Computed values

At the DFT (r2SCAN) level, BaFeIO6 (P312) shows a formation energy of -1.48 eV/atom.
At the DFT (r2SCAN) level, ZrTa2V6 (No. 141) shows a bulk modulus of 182 GPa.
According to DFT (r2SCAN), the (111) surface of LuRh3B (Pm-3m) has a surface energy of 2.30 J/m2.
According to DFT (r2SCAN), TlNiO3 (No. 62) has a net magnetic moment of 0.20 μB/atom.
According to r2SCAN+D4, Ga2S3 (No. 14) has a net magnetic moment of 0.00 μB/atom.
At the DFT (r2SCAN) level, ThMnCoGe2 (No. 119) shows a volume of 17.8 Å³/atom.
According to evGW0, BaBe2(BO3)2 (Fddd) has a theoretical band gap of 9.07 eV.
According to r2SCAN, harmonic, SrGeN2 (No. 19) has a lowest optical phonon at Γ (negative if imaginary) by r2SCAN of 39 cm⁻¹, a highest phonon at Γ without the LO shift by r2SCAN of 785 cm⁻¹, a lowest phonon among the waves that double the cell (negative if imaginary) by r2SCAN of 69 cm⁻¹, a most imaginary phonon (negative, or 0 if there is none) by r2SCAN of 0 cm⁻¹, a top of the phonon spectrum by r2SCAN of 806 cm⁻¹ and a mean phonon frequency by r2SCAN of 354 cm⁻¹.
At the DFT-PBE level, V2MoB6 (No. 12) shows a net magnetic moment of 0.00 μB/atom.
At the r2SCAN+rVV10 level, K2Si5S11 (No. 1) shows a formation energy of -0.93 eV/atom.
At the DFT (r2SCAN) level, ThMnGe (P4/nmm) shows a magnetisation μ0M in r2SCAN of 0.00 T.
According to DFT (r2SCAN), hexagonal Na3P (No. 194) has a net magnetic moment of 0.00 μB/atom.
According to r2SCAN+D3, YOBr (No. 63) has a net magnetic moment of 0.00 μB/atom.
According to DFT (r2SCAN), LaAlSiO5 (P31) has a density of 4.40 g/cm³, an energy above competing phases of 62 meV/atom and a cohesive energy of 6.67 eV/atom.
At the the free ion's multiplets level, GdRh2GeSi (I4mm) shows a free f ion's effective moment at 300 K of 7.9 μB.
At the DFT (r2SCAN) level, NaAgO (No. 138) shows a density of 5.39 g/cm³, an energy above competing phases of 34 meV/atom and a cohesive energy of 3.13 eV/atom.
At the r2SCAN+rVV10 level, cubic RbCaF3 shows a volume of 17.3 Å³/atom. When it is measured, the volume is 17.56 Å³/atom (diffraction).
At the DFT (r2SCAN) level, Li3Mn2P2F (No. 107) shows a formation energy of -1.31 eV/atom.
At the r2SCAN+U level, Cr3F7 (C2/m) shows a volume of 12.9 Å³/atom.
According to HSEsol, CsPd2Se2 (No. 166) has a volume of 27.9 Å³/atom.
According to DFT-PBE, NdPtSb (F-43m) has a volume of 25.8 Å³/atom.
According to hybrid DFT (HSE06), MnSb2Te4 (No. 166) has a theoretical band gap of 0.70 eV.
According to r2SCAN+D4, Si4H9Cl5 (No. 1) has a net magnetic moment of 0.00 μB/atom.
At the r2SCAN+rVV10 level, Tl2HgSe4 (Cmc21) shows a volume of 29.4 Å³/atom.
At the DFT (r2SCAN) level, Gd2LuCoS6 (No. 14) (remark: the magnetic order is undecided) shows a net magnetic moment of 1.40 μB/atom.
At the r2SCAN+rVV10 level, HgAs2 (No. 12) shows a density of 7.99 g/cm³, a cohesive energy of 2.28 eV/atom and a states at Fermi level of 0.169 per eV per atom.
At the DFT (r2SCAN) level, NaLi6NbO6 (R-3m) shows a formation energy of -2.29 eV/atom.
At the DFT-PBE level, ScTa4WPt2 (No. 115) shows a net magnetic moment of 0.00 μB/atom.
At the r2SCAN+U level, SrCrVO5 (No. 15) shows a volume of 12.9 Å³/atom.
At the DFT (r2SCAN) level, LiV2Br2Cl4 (No. 34) shows a largest atomic moment of 2.21 μB, a magnetisation of 0.30 T, a size of the spin polarisation at Fermi level of 100 % and a lead of parallel spins over the best other order of 15 meV per magnetic atom.
According to DFT-PBE, NaMnZr2F11 (No. 12) has a volume of 15.2 Å³/atom. In the lab, it shows a volume of 14.37 Å³/atom (293 K, diffraction).
At the DFT (r2SCAN) level, LiBaAlSb2 (P3m1) shows a formation energy of -0.78 eV/atom.